Calculated properties

Within GW (G0W0@r2SCAN), Cu3TaSe2S2 (Cmm2) is found to have a calculated VBM–CBM gap of 2.80 eV.

Zr2TiPd4Sb4 (I-42m, No. 121) was studied in GW (G0W0@r2SCAN), where its calculated VBM–CBM gap equals 0.71 eV.

Within G0W0@r2SCAN, marcasite-type RuSb2 (r2SCAN-optimized structure) is found to have a calculated VBM–CBM gap of 0.38 eV. When it is measured, the band gap is 0.3 eV (powder, 300 K, thermal activation of conductivity).

Within G0W0@PBE, defect pyrochlore AgSbO3 (r2SCAN-optimized structure) is found to have a calculated VBM–CBM gap of 2.34 eV. Measurements on it find an optical gap of 2.3 eV (at room temperature, by spectroscopic ellipsometry, on a polished pressed pellet).

MnGeO3 (Pmma, No. 51) was studied in r2SCAN+U, where its calculated VBM–CBM gap equals 1.87 eV.

CuMgVO4 (Cmcm, No. 63) was studied in GW (G0W0@r2SCAN), where its calculated VBM–CBM gap equals 2.35 eV.

Ca2HfTiO6 (P21/c, No. 14) was studied in GW (G0W0@r2SCAN), where its calculated VBM–CBM gap equals 4.98 eV.

black sodalite (Na4Al3Si3O12) was studied in HSE06, where its calculated VBM–CBM gap equals 0.94 eV.

Yb2CuWO6 (C2/m) was studied in HSE06, where its calculated VBM–CBM gap equals 0.14 eV.

Within HSE06, Y3Np2O10 (C2/m, No. 12) is found to have a calculated VBM–CBM gap of 1.50 eV.

Within G0W0@r2SCAN, plus r2SCAN's shift by spin-orbit coupling, half-Heusler ZrNiSn (F-43m, No. 216) (r2SCAN-optimized structure) is found to have a calculated VBM–CBM gap of 0.71 eV. As measured, ZrNiSn (F-43m) has a band gap of 0.66 eV (half-Heusler, single crystal, ARPES).

Within HSE06, Ba3LaTi2O9 (P-3m1, No. 164) is found to have a calculated VBM–CBM gap of 0.22 eV.

Within HSE06, Cu3TiO4 (C2/m) is found to have a calculated VBM–CBM gap of 2.15 eV. Measurements on Cu3TiO4 (phase not stated) find an optical gap of 2.15 eV ((Ahν)^1/2 plot, UV-Vis DRS Tauc plot).

Within G0W0@r2SCAN, spinel ZnCo2O4 (r2SCAN+U relaxed structure) is found to have a calculated VBM–CBM gap of 2.57 eV. Measurements on ZnCo2O4 (Fd-3m) find an optical gap of 2.26 eV (film, optical transmission).

Within G0W0@r2SCAN, Na2Ti3O7 (P21/m, No. 11) (r2SCAN-optimized structure) is found to have a calculated VBM–CBM gap of 5.09 eV. When it is measured, the optical gap is 3.7 eV (pristine, undoped, UV-vis diffuse reflectance).

Within GW (G0W0@r2SCAN), pyrite FeS2 (Pa-3, No. 205) is found to have a calculated VBM–CBM gap of 1.02 eV.

Within GW (G0W0@r2SCAN), Ag2CdSnSe2S2 (Fmm2, No. 42) is found to have a calculated VBM–CBM gap of 0.97 eV.

AgSbS (Pnma) was studied in GW (G0W0@HSE06), where its calculated VBM–CBM gap equals 1.10 eV.

Within G0W0@r2SCAN, SrCu2O2 (I41/amd, No. 141) (r2SCAN-optimized structure) is found to have a calculated VBM–CBM gap of 3.25 eV. As measured, it has a band gap of 3.3 eV.

chalcopyrite CuAlTe2 (geometry from r2SCAN plus rVV10 nonlocal correlation) was studied in G0W0@HSE06, where its calculated VBM–CBM gap equals 2.68 eV. In the lab, CuAlTe2 (I-42d) shows a band gap of 2.06 eV (chalcopyrite, 300 K).

Within GW (G0W0@HSE06), AgIn3As2S2 (P-4m2, No. 115) is found to have a calculated VBM–CBM gap of 0.97 eV.

Within HSE06, Ra2EuBiO6 (C2/m, No. 12) is found to have a calculated VBM–CBM gap of 3.30 eV.

Within HSE06, NaSrFe2Cl8 (C2/m, No. 12) is found to have a calculated VBM–CBM gap of 0.37 eV.

Sr7Y6F31 (R3) was studied in r2SCAN, where its calculated VBM–CBM gap equals 1.22 eV.

MgCoFeO4 (P4122, No. 91) was studied in HSE06, where its calculated VBM–CBM gap equals 3.52 eV.

UV2Se6 (C2/m) was studied in HSE06, where its calculated VBM–CBM gap equals 0.88 eV.

RbTcCl6 (R-3m, No. 166) was studied in HSE06, where its calculated VBM–CBM gap equals 0.56 eV.

Within GW (G0W0@r2SCAN), La2CuSbS5 (Ima2, No. 46) is found to have a calculated VBM–CBM gap of 2.43 eV. Experiment gives it a band gap of 2.06 eV.

Within HSE06, TlMn4O8 (C2/m, No. 12) is found to have a calculated VBM–CBM gap of 0.40 eV.

Within G0W0@r2SCAN, IrSb3 (Im-3) (on the r2SCAN structure) is found to have a calculated VBM–CBM gap of 0.51 eV.

Within HSE06, Li3Co2Fe2O8 (P-1) is found to have a calculated VBM–CBM gap of 2.49 eV.

Within G0W0@r2SCAN, Cu3SbSe3 (Pnma) (on the r2SCAN structure) is found to have a calculated VBM–CBM gap of 1.29 eV. When Cu3SbSe3 (Pnma) is measured, the band gap is 0.95 eV (powder, 295 K, optical absorption edge).